Computed values

Crystal  Symmetry  System  Functional  Remark  Calculated band-gap energy [eV]  lab value
nickel trialuminide (NiAl3)  Pnma, No. 62  -  DFT (r2SCAN)  -  0.00  band gap = 0 eV (metallic, no gap)
K2LuInBr6  Pc, No. 7  -  hybrid DFT (HSE06)  -  4.23  -
NaCuV2O6  C2/c  -  DFT (r2SCAN)  -  1.06  -
Cs2CuPaS4  Fddd, No. 70  -  hybrid DFT (HSE06)  -  2.30  -
BeGaAsTe  P3m1, No. 156  -  hybrid DFT (HSE06)  -  1.54  -
Rb2NaRhF6  Fm-3m  -  DD-r2SCANH with spin-orbit coupling  -  7.98  -
Cs2ThF6  P-3, No. 147  -  hybrid DFT (HSE06)  -  8.35  -
Ba3Er4O9  R3, No. 146  -  hybrid DFT (HSE06)  4f levels left out  5.16  -
CsK3F4  C2/m  -  hybrid DFT (HSE06)  -  7.69  -
Pd5Cl14  C2/m, No. 12  -  hybrid DFT (HSE06)  -  1.05  -
Al3RhO6  Cm, No. 8  -  hybrid DFT (HSE06)  -  3.82  -
CsMgTaO4  P-1  -  hybrid DFT (HSE06)  -  5.67  -
Pb2La2O7  Fd-3m, No. 227  start: r²SCAN  GW (G0W0@r2SCAN)  -  2.31  -
Lu3YN4  R-3m, No. 166  -  hybrid DFT (HSE06)  -  0.90  -
CsF2  I4/mmm, No. 139  -  G0W0 with spin-orbit coupling  -  4.28  -
SrBiS2F  P4/nmm, No. 129  -  r2SCAN+rVV10  -  1.00  optical gap = 1.07 eV (at an unstated temperature, by optical absorption, on a powder)